Computed values

At the HSE06 hybrid DFT level, BaGa2GeSe6 in P1 shows a computed minimum direct band gap of 2.86 eV. Experiment gives BaGa2GeSe6 (alloy, R3) a band gap of 2.22 eV.
According to HSE06 hybrid DFT, ScSb3Te6 in R-3m has a computed minimum direct band gap of 1.10 eV.